Simulation summary

| crystal | symmetry | measured | method | result |
|---|---|---|---|---|
| Ti3Sb | Cmcm | Ti3Sb (Pm-3n): volume = 17.76 Å³/atom (diffraction) | PBEsol | V/N 17.1 Å^3/atom |
| Ba₃SSe₂ | C2/c | - | r2SCANh | calculated E_gap 2.89 eV |